InGaAsSb in P3m1 was studied in PBE, where its volume equals 29.9 Å³/atom. HfZrTiN3 in P3m1 (+0.8% biaxial strain in the (0001) plane) was studied in r2SCAN, where its volume equals 11.2 Å³/atom. BiSbTe3 in R3m was studied in PBEsol+D3(BJ), where its volume equals 31.6 Å³/atom. AlGaIn2P2As2 in Pm (ε_biax = +1.2% in the (010) plane) was studied in PBE, where its volume equals 25.3 Å³/atom. NiCu2O4 in Imma (ε_biax = -1.5% in the (001) plane) was studied in PBE, where its volume equals 10.1 Å³/atom. Sr3HfZr2O9 in Cmmm was studied in SevenNet-l3i5 (machine-learned potential), where its volume equals 14.6 Å³/atom. ordered Sn0.5Ge0.5O2 in Pmn2_1 (ε_biax = -0.8% in the (001) plane) was studied in PET-OMat-S (machine-learned potential), where its volume equals 11.1 Å³/atom. tetragonal cesium superoxide in I4/mmm was studied in LDA, where its volume equals 20.6 Å³/atom. As measured, it has a volume of 24.55 Å³/atom (diffraction).